Computed values

1. cubic SrTiO3 (space group Pm-3m), -4.5% uniaxial strain along [111]: rigid-ion Morse (force field) volume 11.8 Å³ per atom [experiment: unstrained SrTiO3 (Pm-3m): volume 11.91 Å³/atom (diffraction)]
2. Cu (space group Fm-3m): GGA-PBE volume 12.1 Å³ per atom [experiment: volume 11.81 Å³/atom (diffraction)]
3. InAl4 (space group R-3m): GGA-PBE volume 18.9 Å³ per atom
4. ordered In0.75Ga0.25P (space group P-43m), ε_[110] = -2.4%, uniaxial: PBE+D3(BJ) volume 24.1 Å³ per atom
5. Sc2GaAlO6 (space group R3): SevenNet-0+D3(BJ) (machine-learned potential) volume 10.3 Å³ per atom
6. Nb (space group Im-3m): r²SCAN volume 18.0 Å³ per atom [experiment: volume 17.98 Å³/atom (diffraction)]
7. Cu2CdZnO4 (space group Pm): AM05 volume 12.6 Å³ per atom
8. Sn3PbSe2Te2 (space group I4/mmm), ε_biax = -3% in the (001) plane: PBE+SOC volume 29.2 Å³ per atom
9. InAl3C3 (space group P-6m2), ε_[1-100] = +0.75%, uniaxial: MACE-MPA-0 (machine-learned potential) volume 13.7 Å³ per atom
10. Ga2PN (space group P-4m2), under 2 GPa: r²SCAN+rVV10 volume 15.1 Å³ per atom
11. AgCuAl2 (space group P3m1): GGA-PBEsol volume 15.0 Å³ per atom
12. YNbO4 (space group P21), at 1.5 GPa: GGA-PBEsol volume 11.6 Å³ per atom [experiment: YNbO4 (C2/c) at ambient pressure: volume 12.22 Å³/atom (diffraction)]
13. Hg2PBr (space group R3m): PBE+D3(BJ) volume 29.8 Å³ per atom
14. Sn2HfGeP4 (space group Cm): MACE-MPA-0 (machine-learned potential) volume 26.9 Å³ per atom
15. Au3Cu5Sb8 (space group P-3m1), ε_biax = +1% in the (0001) plane: GGA-PBEsol volume 20.6 Å³ per atom
16. Sr2MnVO6 (space group P4/mmm), at 4 GPa: MACE-MPA-0 (machine-learned potential) volume 11.8 Å³ per atom
17. AuBiCl4 (space group Cmmm), at 1.5 GPa: r²SCAN+D3(BJ) volume 27.2 Å³ per atom
18. rock-salt lanthanum monoselenide (space group Fm-3m), under 1.5 GPa: GGA-PBEsol volume 26.8 Å³ per atom [experiment: LaSe (Fm-3m) at ambient pressure: volume 27.82 Å³/atom (diffraction)]
19. L12 LaSn3 (space group Pm-3m): rev-vdW-DF2 volume 28.9 Å³ per atom [experiment: volume 27.17 Å³/atom (diffraction)]
20. ordered Ta0.5Nb0.5W (space group F-43m), under 6 GPa: PW91 volume 16.5 Å³ per atom
21. InAlN2 (space group P3m1): PBE+D3(BJ) volume 13.1 Å³ per atom
22. Ag8S (space group Immm): GGA-PBEsol volume 18.4 Å³ per atom
23. Li2TaNbO6 (space group R3), -1% biaxial strain in the (0001) plane: SevenNet-0 (machine-learned potential) volume 10.8 Å³ per atom
24. CrBiO4 (space group Cmcm): SevenNet-0 (machine-learned potential) volume 13.2 Å³ per atom
25. GeSiCSn (space group Cm), under 20 GPa: GGA-PBEsol volume 14.5 Å³ per atom
26. Zr2CN (space group R-3m): GGA-PBEsol volume 12.3 Å³ per atom
27. berthierite (FeSb2S4) (space group Pnma), ε_biax = +2.4% in the (001) plane: GGA-PBEsol volume 19.3 Å³ per atom [experiment: unstrained FeSb2S4 (Pnma): volume 21.77 Å³/atom (diffraction)]
28. 4H-zinc(II) sulfide, initial symmetry P63mc, configuration 1: SevenNet-l3i5+D3(BJ) (machine-learned potential) volume 19.5 Å³ per atom [experiment: volume 19.81 Å³/atom (4-layer polytype, diffraction)]
29. In3Ga5Te3Se5 (space group P3m1), ε_biax = +0.8% in the (11-20) plane: PBE+D3(BJ) volume 28.5 Å³ per atom
30. Al2PAs (space group R3m), +2.4% biaxial strain in the (0001) plane: WC volume 22.4 Å³ per atom
31. AgLiBi2O6 (space group R3): GGA-PBEsol volume 12.9 Å³ per atom
32. In3GaP2As2 (space group Cm), ε_biax = -0.8% in the (010) plane: MACE-MPA-0 (machine-learned potential) volume 26.3 Å³ per atom